Crystal; Space group; System; Functional; Remark; Highest zone-center phonon frequency [cm-1]; experiment
cuprite (dicopper oxide); -; biaxially strained by +2.4% in the (110) plane, cell otherwise fixed; PET-MAD-S 1.6 (machine-learned potential); without LO-TO splitting; 611; unstrained Cu2O (Pn-3m): highest zone-centre phonon = 79 meV, or 637 cm⁻¹ (Γ4- (Γ15-) mode)
ordered MgS0.5Se0.5; P3m1; -; DFT (PBEsol); without LO-TO splitting; 331; -
antiperovskite lithium oxide chloride; -; -; DFT-LDA; without LO-TO splitting; 604; -
ordered CaGa0.5In0.5; Amm2; -; PET-OMAD-S (machine-learned potential); without LO-TO splitting; 195; -
anti-NiAs-type niobium(III) nitride; -; uniaxially strained by -1% along [0001]; optB88-vdW; without LO-TO splitting; 684; -
B2 iron rhodium; Pm-3m; -; optB88-vdW; without LO-TO splitting; 176; -
VSiC2; P6_3mc; -; PET-MAD-S 1.6 (machine-learned potential); without LO-TO splitting; 798; -
AgGaO2; P3m1; -; DFT-LDA; without LO-TO splitting; 745; AgGaO2 (3-layer polytype, R-3m): highest zone-centre phonon = 674 cm⁻¹ (powder, Raman)